First-principles data

With Stillinger-Weber (force field), we obtain for Cd3SeTe2 in Imm2 a K_0 of 46 GPa.
Calculations on orthorhombic In₂AlSb₂As in Imm2, no. 44 with r2SCAN yield a formation enthalpy of -0.30 eV per atom.
With PBEsol, we obtain for hexagonal NbP (niobium phosphide) in P6̄m2, no. 187 (lattice fixed to that of MoP) a lowest ω_opt(Γ) (< 0 if imaginary) of 426.0 cm-1.
Calculations on MoSi2-type OsAl₂ (+1.6% isotropic strain within the (001) plane) with r2SCAN yield a lowest ω_opt(Γ) (< 0 if imaginary) of 240.0 cm-1.
With PBE+D3(BJ), we obtain for ReSeTe in P-6m2 a magnetic moment of 0.09 Bohr magnetons per atom.
Calculations on tetragonal potassium hexabromostannate (uniaxial [100] strain of -1%) with WC yield a calculated lowest direct bandgap of 1.456 eV.
Calculations on orthorhombic In₂Al₂N₃P in Pmm2, no. 25 (+2.25% isotropic strain within the (001) plane) with LDA yield a DOS near E_F (about ±0.2 eV) of 0.065 states/eV per atom.
Experimentally, PbSe (Fm-3m) has a shear modulus of 25.3 GPa (rock salt, ultrasonic sound velocity), a Young's modulus of 65.2 GPa (300 K, from measured sound speeds, ultrasonic pulse-echo), a C11 of 124 GPa (cubic), a C12 of 19.3 GPa (rock salt, 298 K) and a C44 of 16 GPa (cubic). Calculations on rock-salt lead(II) selenide with rev-vdW-DF2 yield a Hill-averaged shear modulus G_H of 28.66 GPa, a VRH-averaged elastic modulus E of 72.25 GPa, an elastic stiffness constant C11 of 129.8 GPa, an elastic stiffness constant C12 of 10.49 GPa and an elastic stiffness constant C44 of 16.69 GPa.
Calculations on orthorhombic BaScInSi₂ in Cmmm, no. 65 with PBE yield a mean atomic volume of 25.2 Å^3/atom.
With PBEsol, we obtain for CuAlO2 in Pna21 (+3% biaxial strain in the (010) plane, other dimensions held) an electron effective mass m* of 0.74 m0.
With r2SCAN, we obtain for CsAuSe in Cmcm (remark: without LO-TO splitting) a maximum zone-center phonon frequency (no LO-TO splitting) of 228 cm-1.
With PET-OMat-S (machine-learned potential), we obtain for rhombohedral ordered In₀.₅Ga₀.₅AlO₃ in R3, no. 146 (-1.6% isotropic strain within the (0001) plane) a mean atomic volume of 9.9 Å^3/atom.
Calculations on tetragonal HgZnSb in P4/nmm, no. 129 with PET-OMAD-S (machine-learned potential) (remark: doubtful: it relaxed to a cell whose proportions differ from the given one's by over 8%) yield an elastic stiffness constant C11 of 38.34 GPa, an elastic stiffness constant C12 of 40.90 GPa, an elastic stiffness constant C13 of 27.76 GPa, an elastic stiffness constant C33 of 41.73 GPa and an elastic stiffness constant C44 of 1.59 GPa.
Calculations on CdI2-type magnesium bromide (biaxially strained by +1% in the (0001) plane, cell otherwise fixed) with PBE+D3(BJ) yield a static dielectric constant ε_0 of 6.3.
With LDA, we obtain for trigonal PbSnZnS₃ in P3m1, no. 156 (remark: doubtful: the gap is so narrow that the bands may be crossed or inverted) a calculated band gap of 0.06 eV.
Calculations on 51R-silicon carbide (+0.8% isotropic strain within the (0001) plane) with Tersoff (force field) yield a total energy per atom referenced to zero strain of 2.419 meV per atom and an average in-plane normal stress (+ tensile, − compressive) of 4.607 GPa.
With LDA, we obtain for trigonal Sr₂H₃I in P3̄m1, no. 164 (uniaxial [11̄00] strain of -1%) a harmonic average of the effective mass of holes over crystal directions of 0.263 m0, a total energy per atom referenced to zero strain of 0.419 meV per atom and a uniaxial stress (tension positive) of -0.632 GPa.
In the lab, RbNiCl3 (P63/mmc) shows an ordered moment of 1.2 μB (for Ni, neutron diffraction). With WC, we obtain for hexagonal perovskite rubidium nickel chloride a largest local spin magnetic moment μ_spin of 1.445 μB.
With MACE-MPA-0 (machine-learned potential), we obtain for tetragonal ordered Cs₀.₅K₀.₅GeCl₃ in P4/mmm, no. 123 a lowest ω_opt(Γ) (< 0 if imaginary) of -132.1 cm-1.
When MnCO3 (R-3c) is measured, the ordered moment is 5 μB (calcite, for Mn). With PBEsol, we obtain for rhodochrosite (MnCO3) in R-3c (remark: not the ground state) a largest local spin magnetic moment μ_spin of 4.172 μB.
With PBEsol, we obtain for rhombohedral CdCoO₂ in R3̄m, no. 166 (+1.2% isotropic strain within the (0001) plane) an a-axis lattice constant of 3.102 angstrom, a cell length c of 15.88 angstrom, a calculated density of 7.658 g cm⁻³, an average nearest-neighbour interatomic distance of 2.180 angstrom, a minimum distance from O to its nearest neighbors of 2.129 angstrom and a distance from oxygen to the furthest atom in its first coordination sphere of 2.333 angstrom.
With MACE-MPA-0 (machine-learned potential), we obtain for orthorhombic YAl₂N₃ in Immm, no. 71 a formation enthalpy of -1.15 eV per atom.
Calculations on tetragonal Ti₂Nb₂Co₅Ni in P4/mmm, no. 123 (uniaxial [110] strain of +1.5%) with PBE yield an a-axis lattice constant of 3.068 angstrom, a cell length c of 14.14 angstrom, a calculated density of 7.922 g cm⁻³, an average nearest-neighbour interatomic distance of 2.549 angstrom, a minimum distance from Nb to its nearest neighbors of 2.529 angstrom and a distance from niobium to the furthest atom in its first coordination sphere of 2.701 angstrom.
Calculations on hexagonal Zr₆FeTe₂ in P6̄2m, no. 189 (-3% isotropic strain within the (0001) plane) with PBEsol yield a DOS near E_F (about ±0.2 eV) of 1.061 states/eV per atom.
With PBEsol, we obtain for orthorhombic Pb₃C₂Ge in Cmc2₁, no. 36 (at a pressure of 8 GPa) a mean atomic volume of 19.7 Å^3/atom.
Calculations on tetragonal MnPt₅Ni₆ in P4/mmm, no. 123 with MACE-MPA-0 (machine-learned potential) yield a formation enthalpy of -0.09 eV per atom.
Calculations on orthorhombic TiTa in Cmmm, no. 65 with EAM (force field) yield an E − E(P6̄m2) of -63.58 meV per atom.
Calculations on RuCoIrSi6 in Imm2 with PET-OMat-S (machine-learned potential) yield a mean atomic volume of 14.3 Å^3/atom.
As measured, CoSi2 (Fm-3m) has a volume of 12.87 Å³/atom (diffraction). With PET-OMat-S (machine-learned potential), we obtain for fluorite-type cobalt disilicide a mean atomic volume of 12.8 Å^3/atom.
Calculations on tetragonal Ti₂Ag in I4/mmm, no. 139 (at a pressure of 1.5 GPa) with r2SCAN yield a DOS near E_F (about ±0.2 eV) of 0.621 states/eV per atom and a mean carrier speed at the Fermi energy of 3.636 10⁵ m/s.
With PBEsol, we obtain for orthorhombic Al₄NAs₃ in Pmm2, no. 25 a calculated density of 3.794 g cm⁻³, an average nearest-neighbour interatomic distance of 2.185 angstrom, an a-axis lattice constant of 3.769 angstrom, a lattice constant b of 7.699 angstrom, a cell length c of 5.230 angstrom and a mean bond length between the N site and its 4 nearest neighbours of 2.010 angstrom.
Calculations on InGaS2 in P-6m2 (at 1 GPa) with PBE+D3(BJ) yield an a-axis lattice constant of 3.706 angstrom, a cell length c of 15.59 angstrom, a calculated density of 4.454 g cm⁻³, an average nearest-neighbour interatomic distance of 2.432 angstrom, a minimum distance from S to its nearest neighbors of 2.372 angstrom and a distance from sulfur to the furthest atom in its first coordination sphere of 2.493 angstrom.